Simulation summary

PBE gives rock-salt ScP in Fm-3m an average volume per atom of 19 A^3/atom. As measured, it has a volume of 18.74 Å³/atom (diffraction).
rigid-ion Morse (force field) gives Zr2TiSnO8 in I-4m2 an average volume per atom of 13 A^3/atom.
SevenNet-l3i5 (machine-learned potential) predicts that NaLiCu2O4 in P-1 has an average volume per atom of 11 A^3/atom.
SevenNet-l3i5 (machine-learned potential) predicts that Cu2InScO4 in P-3m1 has an average volume per atom of 14 A^3/atom.
PBEsol predicts that TiVO4 in I-4m2 has an average volume per atom of 11 A^3/atom.
PBE predicts that Ga4AsP3 in P-43m has an average volume per atom of 22 A^3/atom.
MACE-MPA-0 (machine-learned potential) predicts that CdMg5O6 in R3 has an average volume per atom of 13 A^3/atom.
r2SCAN gives LuAl3 in P63/mmc an average volume per atom of 18 A^3/atom.